Calculated properties

PBEsol predicts that LuFeNO (P4/mmm) has a total magnetic moment per atom of 0.94 Bohr magnetons per atom.
r2SCAN predicts that manganese(III) sulfide (Mn2S3) (R-3c, #167) (-1.5% (0001) biaxial strain, out-of-plane dimension fixed) has a total magnetic moment per atom of 0.00 Bohr magnetons per atom.
Measurements on unstrained MnCo2Al (Fm-3m) find a saturation moment per atom of 1.01 μB (bulk). TASK gives full-Heusler MnCo2Al (+1.5% (001) biaxial strain, out-of-plane dimension fixed) a total magnetic moment per atom of 1.27 Bohr magnetons per atom.
r2SCAN gives Fe3Ir5 (P2/m, #10) a total magnetic moment per atom of 0.00 Bohr magnetons per atom.
HSE06 gives Ba2CoOsO6 (Fm-3m) a total magnetic moment per atom of 0.50 Bohr magnetons per atom.
PBEsol predicts that MnAg9Au2 (P4/mmm, #123) has a total magnetic moment per atom of 0.34 Bohr magnetons per atom.
LDA gives MnPt9Au2 (P4/mmm, #123) a total magnetic moment per atom of 0.36 Bohr magnetons per atom.
LDA predicts that Mn2SiSe4 (I-42m, #121) has a total magnetic moment per atom of 0.00 Bohr magnetons per atom.
mBJ predicts that Ca2NiN2 (I4/mmm, #139) (shear strain of +1.2% between the [001] and [110] directions) has a total magnetic moment per atom of 0.00 Bohr magnetons per atom.
mTASK gives SmAg2Ge2 (I4/mmm) (+1% biaxial strain in the (001) plane) a total magnetic moment per atom of 1.15 Bohr magnetons per atom.
r2SCAN predicts that Rb3MnFe2F9 (P4/mmm, #123) has a total magnetic moment per atom of 0.33 Bohr magnetons per atom.
HSE06 predicts that UPtSn (P-62m, #189) (ε_[1-100] = +1%, uniaxial) has a total magnetic moment per atom of 1.04 Bohr magnetons per atom.
r2SCAN gives Pd3Co3Ni (Fmm2) (on the lattice of Fe3Co3Ni) a total magnetic moment per atom of 1.03 Bohr magnetons per atom.
PBEsol predicts that Fe4Co3 (I4/mmm, #139) (under 12 GPa pressure) has a total magnetic moment per atom of 2.20 Bohr magnetons per atom.
HSEsol gives MnNi7 (Fm-3m, #225) a total magnetic moment per atom of 1.15 Bohr magnetons per atom.
r²SCAN+rVV10 predicts that 2H-VS2 (P63/mmc) (+2.4% shear strain between [1-100] and [0001]) has a total magnetic moment per atom of 0.32 Bohr magnetons per atom.
HSE06 gives CrCoPt2 (P4/mmm) (+4.5% biaxial strain in the (001) plane) (remark: doubtful: the cells may be in different spin or electronic states, so their differences needn't come from the stated change) a total magnetic moment per atom of 1.52 Bohr magnetons per atom.
PBEsol predicts that CoHgF2 (R-3m, #166) (FM configuration) has a total magnetic moment per atom of 0.69 Bohr magnetons per atom.
r2SCAN predicts that Cr5Te6Se2 (C2/m) has a total magnetic moment per atom of 1.10 Bohr magnetons per atom.
When UAsTe (I4/mmm) is measured, the saturation moment per atom is 0.43 μB (magnetization). AM05+SOC predicts that UAsTe (P4/nmm, #129) has a total magnetic moment per atom of 0.59 Bohr magnetons per atom.
PBEsol gives Ruddlesden–Popper La3Co2O7 (remark: doubtful) a total magnetic moment per atom of 0.21 Bohr magnetons per atom.
HSE06 gives CaFeBi2O6 (R3) a total magnetic moment per atom of 0.20 Bohr magnetons per atom.
HSE06 predicts that nickel(II) oxide (NiO) (I4/mmm, #139) (120° spiral magnetic order) has a total magnetic moment per atom of 0.00 Bohr magnetons per atom.
Measurements on Fe2N (ζ, Pbcn) find a saturation moment per atom of 0.033 μB. SCAN predicts that diiron nitride (Fe2N) (P-31m, #162) has a total magnetic moment per atom of 1.33 Bohr magnetons per atom.